First-principles data

compound; space group; case; functional; remark; highest zone-center phonon [cm⁻¹]; experiment
La2Ag2ZnCd; P-3m1; -; DFT-PBEsol; without LO-TO splitting; 158; -
Ni3Li3Ga2; Pmmm; -; DFT-PBEsol; without LO-TO splitting; 496; -
InNi₂CuSb; P3m1; -; PET-OMat-S (machine-learned potential); without LO-TO splitting; 249; -
C₅H₄P₂O₃Te₂; P1̄; -; rVV10; without LO-TO splitting; 2332; -
Zn₄CdSSe₄; I4̄m2; -; PET-OMat-S (machine-learned potential); without LO-TO splitting; 281; -
Cs2RbFeF6; I4/m; -; PET-OMat-S (machine-learned potential); without LO-TO splitting; 449; -
Pt₂Nb₃Ta₃; Pmm2; -; DFT-HSE06; without LO-TO splitting; 297; -
HfSc₂MgO₆; R3̄; -; DFT-PBEsol; without LO-TO splitting; 659; -
InIr₂B; Cmcm; -; PET-OMat-S (machine-learned potential); without LO-TO splitting; 629; -
cubic strontium titanate; Pm3̄m; -1.2% isotropic strain within the (111) plane; DFT-PBEsol; without LO-TO splitting; 563; unstrained SrTiO3 (cubic perovskite, Pm-3m): highest zone-centre phonon 546 cm⁻¹ (earlier experimental reports)
ScBaP₂O₈; P3̄m1; -; DFT-PBEsol; without LO-TO splitting; 1023; -
C₇H₈O₂Te; P1̄; at 1 gigapascals; rVV10; without LO-TO splitting; 3151; -
Ba₃GeO; Pm3̄m; -; DFT (LDA); without LO-TO splitting; 216; -
VSc₃C₂P₂; P3̄m1; -; PET-MAD-S 1.6 (machine-learned potential); without LO-TO splitting; 584; -
Co₇Hf; P6̄m2; -; DFT-r2SCAN; without LO-TO splitting; 262; -
BaNaP; F4̄3m; -; DFT (LDA); without LO-TO splitting; 202; -
GaB₃N₃As; P3m1; -; GFN1-xTB (tight binding); without LO-TO splitting; 992; -
SnHf₂GeO₈; Cmmm; -; DFT-PBEsol; without LO-TO splitting; 781; -
In₂Ni₂Sr; C2/m; -; DFT-HSE06; without LO-TO splitting; 213; -
AgSr₅; P4/mmm; -; DFT (LDA); without LO-TO splitting; 132; -
carbonyl sulfide; R3m; at 2 gigapascals; HSE06+D3; without LO-TO splitting; 2096; COS (R3m): highest zone-centre phonon 2004 cm⁻¹ (film, 65 K, infrared transmission at normal incidence)
Mg3VNi4; R-3m; -; SevenNet-0 (machine-learned potential); without LO-TO splitting; 309; -
GaAlMn₂; P4/mmm; -; DFT-PBEsol; without LO-TO splitting; 339; -
HgZnSSe; R3m; -3% biaxial strain in the (0001) plane; DFT-PBEsol; without LO-TO splitting; 281; -